{"compound": "PtAgF4", "space_group": "Fmmm", "system": "Ir substituting for Pt, 1 in 4", "method": "PBEsol", "substitutional energy [eV]": 0.14}
{"compound": "Al2Ga3PSb4 (11-20)", "space_group": "No. 160", "system": "slab thickness = 4.2 Å", "method": "AM05", "conduction band minimum below the vacuum level [eV]": 3.50}
{"compound": "Mo2WTa2S10", "space_group": "No. 8", "system": "two-dimensional crystal, 2-layer-thick film", "method": "BEEF-vdW", "work function [eV]": 6.14}
{"compound": "AlLa5Mg4", "space_group": "No. 123", "method": "r²SCAN", "a [Å]": 3.924, "lattice parameter c [Å]": 19.97}
{"compound": "AuMgBa2", "space_group": "No. 160", "system": "Zn_{Mg} defect, 1/7 substitution", "method": "HISS", "DOS near EF (about ±0.4 eV) [states/eV per atom]": 0.795}
{"compound": "MnPbBr4", "space_group": "No. 10", "system": "two-dimensional crystal, 3-layer-thick film", "method": "PBEsol+DMFT", "largest long-lived d-shell local moment in the paramagnetic state [Bohr magnetons]": 4.884, "instantaneous d-shell moment (maximum over sites) [Bohr magnetons]": 4.895}
{"compound": "CrMgRbF6", "space_group": "No. 149", "method": "LDA", "calculated maximum gap around the Fermi energy [eV]": 2.152, "calculated gap between the highest occupied and lowest unoccupied levels [eV]": 2.152}
{"compound": "Al3Cu3Ni2 (10-10)", "space_group": "No. 189", "system": "slab thickness = 16.8 Å", "method": "HSE06", "calculated energy gap [eV]": 0.00}
{"compound": "Pd2IrTe6", "space_group": "No. 162", "method": "r2SCAN+SOC", "DOS near EF (about ±0.4 eV) [states/eV per atom]": 0.376}
{"compound": "ScSe2", "space_group": "C2/m", "method": "HSE06", "a [Å]": 14.31, "cell length b [Å]": 3.882, "lattice parameter c [Å]": 5.373, "volumetric mass density [g cm⁻³]": 4.586, "average nearest-neighbour interatomic distance [Å]": 2.578, "lattice parameter β (conventional cell) [deg]": 100.1}
{"compound": "Zr4GeP2", "space_group": "No. 11", "system": "v_{Zr}^0 defect (next to 2 Ge and 2 P), 28-atom supercell", "method": "r2SCAN+rVV10", "DOS near EF (about ±0.4 eV) [states/eV per atom]": 0.506}
{"compound": "TaW3S7Te", "space_group": "P3m1", "system": "As substituting for S (site 3 of 7), 1 in 28", "method": "TASK", "DOS near EF (about ±0.4 eV) [states/eV per atom]": 0.254}
{"compound": "MgBaS2O8", "space_group": "No. 148", "system": "v_{Mg}^0 defect, 48-atom supercell", "method": "r2SCAN+D3(BJ)", "net μ_spin per cell [Bohr magnetons]": 2, "largest atomic spin magnetic moment [Bohr magnetons]": 0.104}
{"compound": "V", "space_group": "Pm-3n", "method": "WC", "DOS near EF (about ±0.2 eV) [states/eV per atom]": 1.380}
{"compound": "TiCoAgAl", "space_group": "P4mm", "system": "(110) surface, 8.0 Å film", "method": "HSE06", "DOS near EF (about ±0.2 eV) [states/eV per atom]": 0.333}
{"compound": "InLuO3", "space_group": "No. 62", "method": "HSE06", "formation energy [eV per atom]": -2.58}
{"compound": "AuPt (10-10)", "space_group": "No. 194", "system": "slab thickness = 14.5 Å", "method": "HISS", "remark": "doubtful: it includes the strain energy of another functional's geometry", "surface energy [J/m2]": 1.20}
{"compound": "CuRb2Cs3Sb2", "space_group": "No. 166", "system": "v_{Cs}^0 defect (next to 2 Cs, 6 Rb and 6 Sb), pure-element reservoirs, 32-atom supercell", "method": "r²SCAN", "E_form [eV]": 0.89}
{"compound": "Pd8AgZn2", "space_group": "Immm", "system": "(010) surface, 10.3 Å film", "method": "PBEsol", "surface energy [J/m2]": 1.74}
{"compound": "AlAu4P10", "space_group": "No. 160", "system": "Al_{Au}^0 defect (4-fold site), pure-element reservoirs, 30-atom supercell", "method": "PBEsol", "E_form [eV]": 0.11}
{"compound": "silicon monotelluride", "space_group": "No. 36", "system": "two-dimensional crystal, 1-layer", "method": "rev-vdW-DF2", "energy of cleavage [J/m2]": 0.37}
{"compound": "Co3FeY2 (10-10)", "space_group": "No. 194", "system": "slab thickness = 13.2 Å", "method": "HISS", "calculated energy gap [eV]": 0.00}
{"compound": "ordered La4Si0.5Ge2.5", "space_group": "No. 82", "system": "N_{i}^0 defect, 28-atom supercell", "method": "GAM", "remark": "doubtful: the average over energy may be far from the value at the Fermi level itself, and can even change the other way", "DOS near EF (about ±0.4 eV) [states/eV per atom]": 0.872}
{"compound": "WAg", "space_group": "Cmme", "system": "(100) surface, 7.9 Å film", "method": "PBEsol", "surface energy [J/m2]": 2.02}
{"compound": "V3Te2Se4", "space_group": "No. 8", "method": "rMS-RPBEl", "calculated energy gap [eV]": 0.00}
{"compound": "TaYN2O (1 0 0)", "space_group": "No. 62", "system": "slab thickness = 8.5 Å", "method": "HISS+SOC", "calculated energy gap [eV]": 3.11, "lab value": "bulk TaYN2O (alloy, Pnma): band gap 2.1 eV (diffuse reflectance)"}
{"compound": "HfGeO4", "space_group": "C2/c", "system": "Rh substituting for Ge, 1 in 4", "method": "MVS", "net μ_spin per cell [Bohr magnetons]": 1.034, "largest atomic spin magnetic moment [Bohr magnetons]": 0.641}
{"compound": "CuNiZr2 (1 0 0)", "space_group": "No. 11", "system": "slab thickness = 9.9 Å", "method": "vdW-DF-C09", "DOS near EF (about ±0.2 eV) [states/eV per atom]": 0.991}
{"compound": "Ge3Si4C3", "space_group": "No. 8", "system": "v_{C}^0 defect (site 1 of 3), 30-atom supercell", "method": "SOGGA", "DOS near EF (about ±0.4 eV) [states/eV per atom]": 0.196}
{"compound": "Ca2AgZn2P3", "space_group": "P63/mmc", "system": "neutral Ag vacancy, 48-atom cell, from the pure elements", "method": "HSE06", "remark": "doubtful: it includes the strain energy of another functional's geometry", "E_form [eV]": 0.15}
{"compound": "Pt3TiS3Se5", "space_group": "No. 8", "system": "v_{Se}^0 defect (site 5 of 5), pure-element reservoirs, 24-atom supercell", "method": "rVV10", "E_form [eV]": 1.61}
{"compound": "In6Ir4Ba (0 0 1)", "space_group": "No. 121", "system": "slab thickness = 9.9 Å", "method": "r²SCAN", "DOS near EF (about ±0.2 eV) [states/eV per atom]": 0.644}